Simulation summary

When rhombohedral Al3 Mg2 Mn1 S8 (space group R-3m, #166) is calculated with r²SCAN, the shear modulus is 24.0 GPa, the modulus of elasticity in tension is 65.7 GPa, the Poisson's ratio ν is 0.37, the crystal density is 2.76 g/cm3, the bulk modulus under hydrostatic loading is 84.5 GPa and the A_U is 8.7.

We ran r²SCAN on monoclinic potassium superoxide (space group P21/c, #14) and found that its shear modulus is 13.0 GPa, its modulus of elasticity in tension is 33.5 GPa, its Poisson's ratio ν is 0.29, its crystal density is 2.34 g/cm3, its bulk modulus under hydrostatic loading is 26.7 GPa and its A_U is 1.9. As measured, KO2 (I4/mmm) has a density of 2.16 g/cm³ (298 K).

When Sc2ZrSe (space group Cmcm) is calculated with r²SCAN, the shear modulus is 56.7 GPa, the modulus of elasticity in tension is 140 GPa, the Poisson's ratio ν is 0.24, the crystal density is 5.20 g/cm3, the bulk modulus under hydrostatic loading is 87.9 GPa and the A_U is 0.27.

When orthorhombic Ge1 Hg1 Se4 Sr1 (space group Ama2, #40) is calculated with r2SCAN+rVV10, the shear modulus is 18.7 GPa, the modulus of elasticity in tension is 47.9 GPa, the Poisson's ratio ν is 0.28, the crystal density is 5.78 g/cm3, the bulk modulus under hydrostatic loading is 35.4 GPa and the A_U is 0.46. As measured, it has a density of 5.814 g/cm³ (orthorhombic, 153 K, calculated from the unit cell).

When CeIrGe (space group Pnma) is calculated with r²SCAN, the shear modulus is 39.6 GPa, the modulus of elasticity in tension is 108 GPa, the Poisson's ratio ν is 0.36, the crystal density is 11.4 g/cm3, the bulk modulus under hydrostatic loading is 121 GPa and the A_U is 0.41.

When trigonal Te6 Ti2 Zr1 (space group P-31m, #162) is calculated with r2SCAN+rVV10, the shear modulus is 19.8 GPa, the modulus of elasticity in tension is 48.8 GPa, the Poisson's ratio ν is 0.23, the crystal density is 6.16 g/cm3, the bulk modulus under hydrostatic loading is 27.9 GPa and the A_U is 1.1.

When orthorhombic Mn1 Si6 V2 (space group C222, #21) is calculated with r²SCAN, the shear modulus is 161 GPa, the modulus of elasticity in tension is 373 GPa, the Poisson's ratio ν is 0.16, the crystal density is 4.96 g/cm3, the bulk modulus under hydrostatic loading is 182 GPa and the A_U is 0.03.

When orthorhombic Bi2 Cr2 Ga2 O9 (space group Pbam, #55) is calculated with r2SCAN+U, the shear modulus is 57.0 GPa, the modulus of elasticity in tension is 145 GPa, the Poisson's ratio ν is 0.27, the crystal density is 6.83 g/cm3, the bulk modulus under hydrostatic loading is 105 GPa and the A_U is 0.51.

We ran r²SCAN on tetragonal Al2 Pt7 Sn1 (space group I4/mmm, #139) and found that its shear modulus is 61.2 GPa, its modulus of elasticity in tension is 167 GPa, its Poisson's ratio ν is 0.36, its crystal density is 15.8 g/cm3, its bulk modulus under hydrostatic loading is 199 GPa and its A_U is 0.20.

When monoclinic Au3 In2 Pd2 (space group C2/m, #12) is calculated with r²SCAN, the shear modulus is 28.2 GPa, the modulus of elasticity in tension is 78.9 GPa, the Poisson's ratio ν is 0.40, the crystal density is 13.9 g/cm3, the bulk modulus under hydrostatic loading is 129 GPa and the A_U is 1.3.

We ran r²SCAN on hexagonal B6 Br1 Cs3 H12 S4 (space group P63mc, #186) and found that its shear modulus is 8.4 GPa, its modulus of elasticity in tension is 20.7 GPa, its Poisson's ratio ν is 0.24, its crystal density is 2.73 g/cm3, its bulk modulus under hydrostatic loading is 13.1 GPa and its A_U is 0.06.

When monoclinic K3Rh(C2O4)2Cl2·4H2O (space group C2/m, #12) is calculated with r²SCAN, the shear modulus is 11.2 GPa, the modulus of elasticity in tension is 29.0 GPa, the Poisson's ratio ν is 0.30, the crystal density is 2.35 g/cm3, the bulk modulus under hydrostatic loading is 23.0 GPa and the A_U is 0.64.

We ran r²SCAN on hexagonal Ag1 Sn1 Ti6 (space group P-6m2, #187) and found that its shear modulus is 39.7 GPa, its modulus of elasticity in tension is 106 GPa, its Poisson's ratio ν is 0.34, its crystal density is 6.02 g/cm3, its bulk modulus under hydrostatic loading is 110 GPa and its A_U is 0.57.

We ran r²SCAN on cubic Ir1 Sc1 Te1 (space group F-43m, #216) and found that its shear modulus is 61.4 GPa, its modulus of elasticity in tension is 160 GPa, its Poisson's ratio ν is 0.30, its crystal density is 9.68 g/cm3, its bulk modulus under hydrostatic loading is 133 GPa and its A_U is 0.01.

When monoclinic Ag2 Hg1 Se3 Si1 Te1 (space group Cm, #8) is calculated with r2SCAN+rVV10, the shear modulus is 12.6 GPa, the modulus of elasticity in tension is 34.2 GPa, the Poisson's ratio ν is 0.35, the crystal density is 6.36 g/cm3, the bulk modulus under hydrostatic loading is 37.2 GPa and the A_U is 0.87.

We ran r²SCAN on VRh6Pd (space group P4/mmm) and found that its shear modulus is 138 GPa, its modulus of elasticity in tension is 351 GPa, its Poisson's ratio ν is 0.28, its crystal density is 11.7 g/cm3, its bulk modulus under hydrostatic loading is 263 GPa and its A_U is 0.42.

When orthorhombic As1 Ga2 Sc5 (space group Amm2, #38) is calculated with r²SCAN, the shear modulus is 63.9 GPa, the modulus of elasticity in tension is 153 GPa, the Poisson's ratio ν is 0.19, the crystal density is 4.46 g/cm3, the bulk modulus under hydrostatic loading is 82.1 GPa and the A_U is 0.13.

We ran r²SCAN on orthorhombic C3 N7 O3 Rb1 (space group Pca21, #29) and found that its shear modulus is 7.0 GPa, its modulus of elasticity in tension is 18.4 GPa, its Poisson's ratio ν is 0.31, its crystal density is 2.33 g/cm3, its bulk modulus under hydrostatic loading is 16.0 GPa and its A_U is 0.22.

We ran r2SCAN+rVV10 on monoclinic Rb2 S5 Si2 (space group C2/c, #15) and found that its shear modulus is 8.3 GPa, its modulus of elasticity in tension is 21.7 GPa, its Poisson's ratio ν is 0.30, its crystal density is 2.62 g/cm3, its bulk modulus under hydrostatic loading is 17.3 GPa and its A_U is 0.51.

When tetragonal ordered Mg7In0.5Ga0.5 (space group P4/mmm, #123) is calculated with r²SCAN, the shear modulus is 22.2 GPa, the modulus of elasticity in tension is 56.6 GPa, the Poisson's ratio ν is 0.28, the crystal density is 2.48 g/cm3, the bulk modulus under hydrostatic loading is 42.2 GPa and the A_U is 0.37.

When orthorhombic As2 S1 Sc3 (space group Immm, #71) is calculated with r²SCAN, the shear modulus is 66.5 GPa, the modulus of elasticity in tension is 162 GPa, the Poisson's ratio ν is 0.22, the crystal density is 4.47 g/cm3, the bulk modulus under hydrostatic loading is 95.4 GPa and the A_U is 0.35.

We ran r²SCAN on hexagonal Cu1 Mg3 Pd1 Rh1 Y3 (space group P-6, #174) and found that its shear modulus is 22.4 GPa, its modulus of elasticity in tension is 61.0 GPa, its Poisson's ratio ν is 0.36, its crystal density is 5.35 g/cm3, its bulk modulus under hydrostatic loading is 73.6 GPa and its A_U is 0.55.

We ran r²SCAN on Na2Cd(SO4)2·4H2O (space group P21/c) and found that its shear modulus is 18.3 GPa, its modulus of elasticity in tension is 46.8 GPa, its Poisson's ratio ν is 0.28, its crystal density is 2.72 g/cm3, its bulk modulus under hydrostatic loading is 35.1 GPa and its A_U is 0.25.

We ran r²SCAN on gamma0-lithium zinc silicate and found that its shear modulus is 49.0 GPa, its modulus of elasticity in tension is 126 GPa, its Poisson's ratio ν is 0.29, its crystal density is 3.42 g/cm3, its bulk modulus under hydrostatic loading is 97.6 GPa and its A_U is 0.18.

When monoclinic Ag2 F8 Rh1 (space group C2/m, #12) is calculated with r²SCAN, the shear modulus is 12.6 GPa, the modulus of elasticity in tension is 34.0 GPa, the Poisson's ratio ν is 0.35, the crystal density is 5.16 g/cm3, the bulk modulus under hydrostatic loading is 31.2 GPa and the A_U is 6.2.

We ran r2SCAN+rVV10 on triclinic CuC2NH2Br (space group P-1, #2) and found that its shear modulus is 6.8 GPa, its modulus of elasticity in tension is 18.3 GPa, its Poisson's ratio ν is 0.34, its crystal density is 3.29 g/cm3, its bulk modulus under hydrostatic loading is 18.1 GPa and its A_U is 6.8.

We ran r2SCAN+rVV10 on triclinic C7H7N2O8Pr (space group P-1, #2) and found that its shear modulus is 13.1 GPa, its modulus of elasticity in tension is 34.3 GPa, its Poisson's ratio ν is 0.31, its crystal density is 2.55 g/cm3, its bulk modulus under hydrostatic loading is 25.7 GPa and its A_U is 3.0.

When W3Mo (space group Fm-3m) is calculated with r²SCAN, the shear modulus is 149 GPa, the modulus of elasticity in tension is 386 GPa, the Poisson's ratio ν is 0.29, the crystal density is 17 g/cm3, the bulk modulus under hydrostatic loading is 309 GPa and the A_U is 0.08.

When trigonal Ag1 Co1 Ir1 O6 (space group P-31c, #163) is calculated with r2SCAN+U, the shear modulus is 37.1 GPa, the modulus of elasticity in tension is 101 GPa, the Poisson's ratio ν is 0.35, the crystal density is 7.67 g/cm3, the bulk modulus under hydrostatic loading is 99.8 GPa and the A_U is 3.6.

When Cu3(P2O7)2 (space group P21/c) is calculated with r²SCAN, the shear modulus is 34.4 GPa, the modulus of elasticity in tension is 79.5 GPa, the Poisson's ratio ν is 0.15, the crystal density is 3.47 g/cm3, the bulk modulus under hydrostatic loading is 35.0 GPa and the A_U is 0.90.

When HoIrSi3 (space group I4mm) is calculated with r²SCAN, the shear modulus is 64.5 GPa, the modulus of elasticity in tension is 168 GPa, the Poisson's ratio ν is 0.30, the crystal density is 8.69 g/cm3, the bulk modulus under hydrostatic loading is 140 GPa and the A_U is 0.07.

We ran r2SCAN+U on cubic cerium(III) oxide and found that its shear modulus is 44.8 GPa, its modulus of elasticity in tension is 120 GPa, its Poisson's ratio ν is 0.34, its crystal density is 6.16 g/cm3, its bulk modulus under hydrostatic loading is 122 GPa and its A_U is 0.13. In experiments on it, the density is 6.2 g/cm³ (cubic, 298 K). In experiments on Ce2O3 (P-3m1), the bulk modulus is 111 GPa (powder, high-pressure X-ray diffraction).